Computed values

Cr1 Cs1 O6 Te2 (No. 186)
functional: PBE+U
volume per atom: 19 Å3/atom

MnO2 (I41/amd)
functional: LDA
remark: not the ground state
volume per atom: 10 Å3/atom
lab value: MnO2 (P42/mnm): volume = 9.25 Å³/atom (diffraction)

GeSc2Se2Te2 (I-4m2), +1% uniaxial strain along [100]
functional: PET-OMAD-S (machine-learned potential)
volume per atom: 26 Å3/atom

CrB (Cmcm), +1.6% biaxial strain in the (001) plane
functional: r²SCAN
volume per atom: 8 Å3/atom
lab value: unstrained CrB (Cmcm): volume = 8.50 Å³/atom (diffraction)